First-principles data

| formula | space group | case | theory | remark | result | measured |
|---|---|---|---|---|---|---|
| ZnRb4As2 | R-3m, no. 166 | - | DFT (PBEsol) | - | computed band gap 0.59 eV | - |
| ScCo2BSi | I4mm | - | TM | - | computed band gap 0.00 eV | - |
| BiIn2Ni4Ti4Sb | I-4, no. 82 | -1.5% (001) biaxial strain | r2SCAN meta-GGA | - | computed smallest direct gap 0.494 eV | - |
| In2P2S2Te5Se | P1, no. 1 | +0.5% uniaxial deformation along [010] | DD-RSH-CAM | - | computed smallest direct gap 1.542 eV | - |
| CaB2Se4 | Cccm, no. 66 | at the lattice parameters of CaB2S4 | DFT (PBEsol) | doubtful | static dielectric constant 9.9 | - |
| PtTiZr2Si4 | Pm, no. 6 | - | DFT (PBEsol) | doubtful | resistivity at 300 K 89.2 μΩ cm | - |
| Au3PtSr2 | R-3m, no. 166 | - | HSE06 hybrid DFT | without LO-TO splitting | highest zone-center phonon frequency 161 cm⁻¹ | - |
| NiPdIn2 | P4/mmm | - | PET-OMAD-S (machine-learned potential) | - | transverse speed of sound in a polycrystal 1.892 km/s; elastic Debye temperature 251.2 K | - |
| Al2AgLiSe4 | I-42m, no. 121 | shear strain of +3.6% between the [110] and [001] directions | r2SCAN meta-GGA | - | static dielectric constant 7.7 | - |
| B3N2Sb | P3m1, no. 156 | - | SCAN | doubtful: it includes the strain energy of another functional's geometry | formation energy 0.05 eV per atom | - |
| InGa4Sb5 | Imm2, no. 44 | - | r2SCAN0 | - | computed smallest direct gap 1.493 eV | - |
| AuRb2I | Fm-3m, no. 225 | - | ωB97X | - | computed band gap 7.25 eV | - |
| In3BNSb3 | R3m, no. 160 | - | HSE06 hybrid DFT | - | density of states within about 0.2 eV of the Fermi level 0.205 states/eV per atom | - |
| Ga2CdSiO6 | P-3m1, no. 164 | - | M06-HF | - | computed smallest direct gap 9.768 eV | - |
| chalcopyrite AgGaS2 | I-42d | - | r2SCAN meta-GGA | - | volume 21.5 Å³ per atom | volume 21.30 Å³/atom (diffraction) |
| Sr2P2O2S3 | C2/m, no. 12 | - | HSE06 hybrid DFT | - | volume 19.5 Å³ per atom | - |
| B8P5Sb3 | Pm | - | PET-OMAD-S (machine-learned potential) | without LO-TO splitting | highest zone-center phonon frequency 789 cm⁻¹ | - |
| vacancy-ordered double perovskite Cs2TeBr6 | - | - | DFT (PBEsol) | without LO-TO splitting | highest zone-center phonon frequency 193 cm⁻¹ | - |
| VGe2 | I4/mmm, no. 139 | shear strain of +3.6% between the [001] and [110] directions | DFT (PBEsol) | - | computed band gap 0.00 eV | - |
| Rh4Pt3Ir | R-3m, no. 166 | at p = 1.5 GPa | HSE06 hybrid DFT | - | density of states within about 0.2 eV of the Fermi level 1.134 states/eV per atom | - |
| Sc4Se3SCl4 | Fmm2, no. 42 | -1% (001) biaxial strain | DD-RSH-CAM | - | computed smallest direct gap 3.083 eV | - |
| Ni2YGeP | I4mm, no. 107 | - | DFT-LDA | - | formation energy -0.99 eV per atom | - |
| CaIr2SiPb | I4mm, no. 107 | - | HSE12s | - | elastic constant C33 129.2 GPa; elastic constant C44 54.63 GPa; Poisson's ratio (Hill average) 0.247; longitudinal speed of sound in a polycrystal 4.112 km/s; transverse speed of sound in a polycrystal 2.383 km/s; elastic Debye temperature 292.2 K | - |
| HfZr3P4 | Pm-3m | - | r2SCAN-L | - | volume 18.3 Å³ per atom | - |